Computed values

With MACE-MPA-0 (machine-learned potential), we obtain for cubic PbLa [No. 221] (on the lattice of LaIn) an elastic constant C11 of 23.23 GPa, an elastic constant C12 of 68.85 GPa and an elastic constant C44 of 6.31 GPa.
With HSE06+D3(BJ), we obtain for trigonal SnBr2O3S2 [No. 152] a calculated VBM–CBM gap of 1.5 eV.
Calculations on monoclinic SnSc6GeS4 [No. 12] with DFT-PBEsol yield a V/N of 19 Å³/atom.
Calculations on hexagonal ZrS (zirconium monosulfide) [No. 194] with DFT-r2SCAN yield a V/N of 18 Å³/atom. As measured, ZrS (P4/nmm) has a volume of 19.88 Å³/atom (diffraction).
With DFT-PBEsol, we obtain for triclinic WNbZr10 [No. 2] a θ_D^el of 245.3 K.
With PET-MAD-S 1.6 (machine-learned potential), we obtain for trigonal Bi2K2RbCs3 [No. 156] a heat of formation of -0.5 eV atom⁻¹.
Calculations on cubic Ni3CoSe4 [No. 215] with DFT-HSE06 (remark: doubtful) yield a max. atomic spin moment m_s of 2.190 μB.
Calculations on orthorhombic Ni2NbTaSi2 [No. 31] (at 4 GPa) with HISS yield a V/N of 13 Å³/atom.
With HSE06+D3(BJ), we obtain for HfZr2STe5 [Cm] (+1% biaxial strain in the (001) plane) an electronic density of states near the Fermi level (within about 0.2 eV) of 0.087 states/eV per atom.
Calculations on triclinic C9H7P3 [No. 2] (+2% biaxial strain in the (001) plane, other dimensions held) with r2SCAN+D3(BJ) (remark: doubtful) yield a conduction-band effective mass of 1.77 m_0.
Calculations on rhombohedral Pb3CdSe2Te2 [No. 160] with DFT-r2SCAN yield a heat of formation of -0.6 eV atom⁻¹.
With DFT-HSE06, we obtain for orthorhombic Al5Ag3 [No. 47] (remark: doubtful: it includes the strain energy of another functional's geometry) a heat of formation of 0.0 eV atom⁻¹.